Calculated properties

* C2 Nb1 Si1 (P6₃mc, hexagonal): PET-OMat-S (machine-learned potential) second-order elastic constant C44 42.36 GPa, VRH Poisson's ratio 0.316, polycrystalline longitudinal sound velocity 7.722 km s⁻¹, polycrystalline shear wave velocity 4.007 km s⁻¹, θD from elastic constants 576.0 K
* ordered Ge₀.₂Si₀.₈C (R3m, rhombohedral): PET-OMAD-S (machine-learned potential) second-order elastic constant C44 140.1 GPa
* Ag1 Cu2 Sn1 (P6̄m2, hexagonal): PET-OMat-S (machine-learned potential) second-order elastic constant C44 26.52 GPa, VRH Poisson's ratio 0.420
* SnPt2S3Se3 (P3m1): PET-OMat-S+D3(BJ) (machine-learned potential) (remark: doubtful: it relaxed to a cell whose proportions differ from the given one's by over 8%) second-order elastic constant C44 27.56 GPa, VRH Poisson's ratio 0.240
* Pd (Fm-3m): PBE second-order elastic constant C44 70.53 GPa, VRH Poisson's ratio 0.371, polycrystalline longitudinal sound velocity 4.476 km s⁻¹, polycrystalline shear wave velocity 2.025 km s⁻¹, θD from elastic constants 272.8 K [experimental value: C44 71.7 GPa (fcc, 298 K), Poisson's ratio 0.39 (fcc), longitudinal speed of sound 4.68 km/s (polycrystal), transverse speed of sound 1.958 km/s (298 K, quasi-isotropic), Debye temperature 283 K (calorimetric, low-temperature specific heat)]
* Al1 Ga2 O6 Sc1 (R3, rhombohedral): MACE-MPA-0+D3(BJ) (machine-learned potential) second-order elastic constant C44 82.07 GPa, VRH Poisson's ratio 0.299, polycrystalline longitudinal sound velocity 7.809 km s⁻¹, polycrystalline shear wave velocity 4.179 km s⁻¹, θD from elastic constants 646.8 K
* Bi6 Se1 Te5 (P3m1, trigonal): GFN1-xTB (tight binding) second-order elastic constant C44 50.74 GPa
* B2 cobalt aluminide: LDA second-order elastic constant C44 158.7 GPa, VRH Poisson's ratio 0.254, polycrystalline longitudinal sound velocity 7.585 km s⁻¹, polycrystalline shear wave velocity 4.355 km s⁻¹, θD from elastic constants 648.1 K [experimental value: Debye temperature 630 K (calorimetric, adiabatic low-temperature calorimetry)]
* Ta4WHfC6 (P3m1): PET-OMAD-S (machine-learned potential) second-order elastic constant C44 209.9 GPa
* S8 Sn3 Ti1 (R3̄m, rhombohedral): PET-OMat-S (machine-learned potential) second-order elastic constant C44 24.30 GPa, VRH Poisson's ratio 0.224, polycrystalline longitudinal sound velocity 4.279 km s⁻¹, polycrystalline shear wave velocity 2.552 km s⁻¹, θD from elastic constants 293.9 K
* C2 Si1 Ti1 (P3m1, trigonal): SevenNet-0 (machine-learned potential) second-order elastic constant C44 28.31 GPa, VRH Poisson's ratio 0.390, polycrystalline longitudinal sound velocity 8.967 km s⁻¹, polycrystalline shear wave velocity 3.808 km s⁻¹, θD from elastic constants 564.6 K
* SiO₂ (silica) (I4₁/amd, tetragonal): rigid-ion Morse (force field) (remark: doubtful: it relaxed to a cell whose proportions differ from the given one's by over 8%) second-order elastic constant C44 133.7 GPa